compound, space group, case, theory, remark, result, measured
Al, -, "(0001) film, about 12 Å thick, with Co for the outermost Al", PBEsol, doubtful, electronic density of states near the Fermi level (within about 0.2 eV) 0.896 states/eV per atom, -
Ga3AlP4, P-43m, -, CHGNet 0.3.0 (machine-learned potential), -, highest phonon frequency at q = 0 for the cell used in the calculation 255.3 cm-1; mixing energy relative to GaP and AlP in the F-43m structure -2.263 meV atom⁻¹, -
BiSbSe3, -, "neutral Bi-on-Se antisite (next to 3 Bi) in a sheet, under +1.5% of biaxial strain in its plane, 35-atom cell", HSE06, doubtful, M_tot per cell 1 Bohr magnetons, -
SnHf2S3Se3, -, "Te_Se (site 3 of 3) in a sheet, 1 in 9", HSE06@PBE, -, electron affinity (EA) 5.20 eV, -
MoW2, I4/mmm, "Ta_W, 1 in 18", r2SCAN+rVV10, -, electronic density of states near the Fermi level (within about 0.4 eV) 0.489 states/eV per atom, -
MnP-type PdGe, Pnma, "(0 1 0) surface, 3.5 Å film", PBEsol, -, average nearest-neighbor distance ⟨dNN⟩ 2.505 Å; film thickness t from the outermost nuclear positions 2.669 Å; minimum distance between any two atoms 2.505 Å, -
Pt2SrBaAs2, P-3m1, "Lu_Ba, 1 in 4", PET-OMat-S (machine-learned potential), -, substitution energy 0.33 eV, -
MoW2Si6, Immm, "(0 0 1) surface, 19.4 Å film", r2SCAN, -, electronic density of states near the Fermi level (within about 0.2 eV) 0.319 states/eV per atom, -
NiCoSi4, -, "(100)-cut slab, about 8 Å thick ({110} on the underlying cubic axes), with Ir for the outermost Co", PBEsol, -, average nearest-neighbor distance ⟨dNN⟩ 2.306 Å; thickness d from the bottommost to the topmost atom 5.948 Å; nearest-neighbor distance between a substituted site and the rest of the film 2.387 Å, -
AgTe2Se, I4/mmm, -, PBEsol, doubtful, electronic density of states near the Fermi level (within about 0.4 eV) 0.465 states/eV per atom, -
Al4GaSb5, Imm2, "(0 1 0) surface, 10.9 Å film", revTPSS, doubtful: it includes the strain energy of another functional's geometry, surface formation energy 0.58 J/m2, -
L12 AlNi3, -, -, optB88-vdW, -, electronic density of states near the Fermi level (within about 0.2 eV) 0.909 states/eV per atom; mean Fermi speed 2.378 10⁵ m/s; spin polarisation near the Fermi level -37.37 %; maximum atom-resolved spin moment 0.226 Bohr magnetons, "ordered moment = 0.075 μB (cubic Cu3Au type (L1_2), for Ni, magnetisation)"
zinc-blende BeSe, F-43m, "neutral H interstitial, 54-atom cell", PBEsol, "doubtful: the moment doesn't fit the electron count, so bands are partly filled on this k-mesh", M_tot per cell 0.750 Bohr magnetons; maximum atom-resolved spin moment 0.124 Bohr magnetons, -
SnCdO3, Pnma, "(0 0 1) surface, 11.1 Å film", PET-MAD-S 1.6 (machine-learned potential), -, surface formation energy 1.38 J/m2, -
Al2InScN4, Pm, -, PBE, -, static dielectric constant ε0 11.8, -
NbTaCP, P-6m2, -, PBE, -, cell length a 4.036 Å; c-axis lattice parameter 4.683 Å; crystallographic density Dx 7.963 g cm⁻³; average nearest-neighbor distance ⟨dNN⟩ 2.330 Å; mean separation ⟨d⟩ between carbon and its 5 closest neighbors 2.335 Å; mean separation ⟨d⟩ between phosphorus and its 5 closest neighbors 2.335 Å, -